At the MACE-MPA-0 (machine-learned potential) level, SnGe₂SiO₈ (Imm2) (at p = 12 GPa) shows a volume of 9.5 Å³/atom.

According to PBE+D3(BJ), CdPTe₃ (C2/m) (-4.5% (001) biaxial strain, out-of-plane dimension fixed) (remark: doubtful) has an energy relative to the unstrained cell of 34.31 meV/atom.

According to PBE, Nb₂TaCN₂ (C2/m) (at p = 8 GPa) has a density of states within about 0.4 eV of the Fermi level of 0.414 states/eV per atom.

According to MACE-MPA-0+D3(BJ) (machine-learned potential), CuPt-ordered Ga2PAs (R3m) has a formation energy of -0.36 eV/atom.

At the r2SCAN level, GaAlSc₄N₆ (C2/m) shows a hole mass (harmonic mean over directions) of 0.550 m_e.

At the PBE level, ferroelectric lithium niobate (+2.4% uniaxial deformation along [112̄0]) (remark: without LO-TO splitting) shows a highest zone-center phonon of 855 cm-1. When unstrained LiNbO3 (R-3) is measured, the highest zone-centre phonon is 738 cm⁻¹ (powder, Raman scattering).

At the PBEsol level, AlLaBaO₄ (I4mm) shows a bulk modulus of 147 GPa.

According to Tersoff (force field), Si₃Ge₅ (Pm) (+1% (010) biaxial strain) has a volume of 21.9 Å³/atom.